{"formula": "RbInO2", "sg": "R-3m", "case": "+3% uniaxial strain along [0001]", "xc": "LDA", "E_strained − E_unstrained [meV atom⁻¹]": 6.939, "uniaxial stress σ (positive in tension) [GPa]": 5.010}
{"formula": "ordered Hf0.5Ti0.5Ta2", "sg": "F-43m", "xc": "PBEsol", "remark": "without LO-TO splitting", "ω_max(Γ) [cm-1]": 249}
{"formula": "MnInGaTe4", "sg": "I-4", "xc": "M05-2X", "remark": "not the ground state", "calculated electronic band gap [eV]": 3.69}
{"formula": "Ca3MgO4", "sg": "Pmmm", "xc": "revPBE0", "calculated minimum direct band gap [eV]": 6.492}
{"formula": "ordered InTe0.5S0.5", "sg": "Pmn21", "case": "-1% uniaxial strain along [001]", "xc": "r²SCAN+D4", "direction-averaged optical dielectric constant": 9.520, "mean long-wavelength refractive index": 3.086}
{"formula": "CsZnInCl6", "sg": "P312", "xc": "LDA", "remark": "doubtful", "direction-averaged hole mass mh (harmonic mean) [m₀]": 2.975}
{"formula": "orthorhombic AgCNS", "sg": "Pnnm", "xc": "LDA", "direction-averaged optical dielectric constant": 4.042, "mean long-wavelength refractive index": 2.010}
{"formula": "NiAl5", "sg": "C2/m", "xc": "MACE-MPA-0 (machine-learned potential)", "lowest q = 0 optical phonon frequency ν_opt (minus sign if imaginary) [cm-1]": 87.42}
{"formula": "rocksalt AlN", "case": "+0.5% biaxial strain in the (001) plane", "xc": "HSE06", "calculated minimum direct band gap [eV]": 7.207, "measured": "AlN (F-43m): smallest direct gap = 5.93 eV (film, spectroscopic ellipsometry)"}
{"formula": "MgLi2SnTe4", "sg": "I-4", "case": "at 1 GPa", "xc": "HSE06", "volume strain εV [%]": -3.644}
{"formula": "Pt6Al2B", "sg": "Fm-3m", "xc": "TM", "remark": "doubtful: it includes the strain energy of another functional's geometry", "E_f [eV atom⁻¹]": -0.53}
{"formula": "LaCuSn", "sg": "P63mc", "case": "on the lattice of LaAuSn", "xc": "PBEsol+SOC", "near-Fermi-level density of states (DOS, window half-width ≈ 0.2 eV) [states/eV per atom]": 0.183}
{"formula": "W3Si4", "sg": "I4/mmm", "xc": "PBEsol", "elastic stiffness constant C33 [GPa]": 501.0, "elastic stiffness constant C44 [GPa]": 223.1, "νH": 0.193, "polycrystalline longitudinal sound velocity [km/s]": 6.576, "speed of sound (shear waves, polycrystal) [km/s]": 4.055, "Debye temperature ΘD from the average sound velocity [K]": 557.0}
{"formula": "Ca2Sb2O7", "sg": "P-1", "xc": "r2SCAN", "remark": "without LO-TO splitting", "ω_max(Γ) [cm-1]": 794}
{"formula": "ordered Ga0.5Al0.5N", "sg": "P4/nmm", "case": "+0.8% biaxial strain in the (001) plane", "xc": "LDA", "E_strained − E_unstrained [meV atom⁻¹]": 1.635, "half-trace of the in-plane stress tensor (compression negative) [GPa]": 3.485}
{"formula": "CaCu2P2", "sg": "P-3m1", "xc": "PBEsol", "near-Fermi-level density of states (DOS, window half-width ≈ 0.2 eV) [states/eV per atom]": 0.678, "isotropic shear modulus μ (Hill approximation) [GPa]": 29.39, "Young's modulus E in the Hill approximation [GPa]": 79.39, "elastic stiffness constant C11 [GPa]": 129.6, "elastic stiffness constant C12 [GPa]": 63.51, "elastic stiffness constant C13 [GPa]": 76.53}
{"formula": "BaAgF6", "sg": "R-3m", "xc": "LDA", "near-Fermi-level density of states (DOS, window half-width ≈ 0.2 eV) [states/eV per atom]": 0.642}
{"formula": "La2HfO5", "sg": "C2/c", "xc": "PBEsol", "lowest q = 0 optical phonon frequency ν_opt (minus sign if imaginary) [cm-1]": 88.68, "direction-averaged optical dielectric constant": 4.722, "mean long-wavelength refractive index": 2.173}
{"formula": "Ca4Rh2NiPdZn2", "sg": "Cm", "xc": "HSE06", "E_f [eV atom⁻¹]": -0.52}
{"formula": "Ga2PBi", "sg": "I-42d", "xc": "HSE06", "E_f [eV atom⁻¹]": -0.22}
{"formula": "Ca4CdCuO6", "sg": "C2/m", "xc": "r2SCAN", "highest Γ-point phonon frequency of the simulation cell [cm-1]": 718.3, "maximum site-projected spin moment [Bohr magnetons]": 0.576}
{"formula": "MgZn5S4Te2", "sg": "P3m1", "xc": "PBEsol", "lowest q = 0 optical phonon frequency ν_opt (minus sign if imaginary) [cm-1]": 20.92, "orientation-averaged phonon thermal conductivity at 300 K [W/m-K]": 4.412, "lattice contribution to the thermal conductivity normal to the c axis at 300 K [W/m-K]": 5.433, "lattice thermal conductivity (κxx + κyy + κzz)/3 at 300 K with one isotope per element [W/m-K]": 4.522}
{"formula": "YGaO3", "sg": "R32", "xc": "r2SCAN", "lowest q = 0 optical phonon frequency ν_opt (minus sign if imaginary) [cm-1]": 129.6, "orientation-averaged phonon thermal conductivity at 300 K [W/m-K]": 3.232, "lattice contribution to the thermal conductivity normal to the c axis at 300 K [W/m-K]": 3.571, "phonon thermal conductivity along the c-axis at 300 K [W/m-K]": 2.555, "lattice thermal conductivity (κxx + κyy + κzz)/3 at 300 K with one isotope per element [W/m-K]": 3.234}
{"formula": "α-BiB3O6", "sg": "C2", "xc": "HSE06+BSE", "ground-state direct-exciton binding energy [eV]": 0.842, "lowest dipole-allowed exciton energy [eV]": 4.900, "index of refraction n at a wavelength of 589 nm accounting for electron-hole attraction": 1.996, "measured": "refractive index = 1.917 (single crystal, at 1064 nm, greatest principal value, 298 K)"}
{"formula": "ordered Mg0.25Cd0.25Zn0.5S", "sg": "I-42m", "case": "+1.5% uniaxial strain along [110]", "xc": "r²SCAN+D3(BJ)", "direction-averaged optical dielectric constant": 4.972, "mean long-wavelength refractive index": 2.230}
{"formula": "ordered Ta0.5Nb0.5As0.25P0.75", "sg": "Pmm2", "xc": "PBEsol", "Debye temperature ΘD from the average sound velocity [K]": 462.9}
{"formula": "SiC", "sg": "I212121", "case": "at 10 GPa", "xc": "PBEsol", "lowest q = 0 optical phonon frequency ν_opt (minus sign if imaginary) [cm-1]": 211.9}
{"formula": "Ga4AlP2Sb3", "sg": "R3m", "xc": "PBEsol", "calculated electronic band gap [eV]": 0.00}
{"formula": "Os4Al3Si", "sg": "P4/mmm", "case": "on the lattice of Fe4Al3Si", "xc": "HSE06", "remark": "doubtful: a control may not isolate what it is meant to, or may not be quite as described; without LO-TO splitting", "ω_max(Γ) [cm-1]": 488}
{"formula": "RhPdAs", "sg": "F-43m", "xc": "PBEsol", "remark": "without LO-TO splitting", "ω_max(Γ) [cm-1]": 225}
{"formula": "SbSO", "sg": "I4/mmm", "xc": "PBEsol", "near-Fermi-level density of states (DOS, window half-width ≈ 0.2 eV) [states/eV per atom]": 0.100}
{"formula": "TaS", "sg": "I41md", "xc": "HSE03", "near-Fermi-level density of states (DOS, window half-width ≈ 0.2 eV) [states/eV per atom]": 0.434, "average Fermi velocity [10⁵ m/s]": 5.670}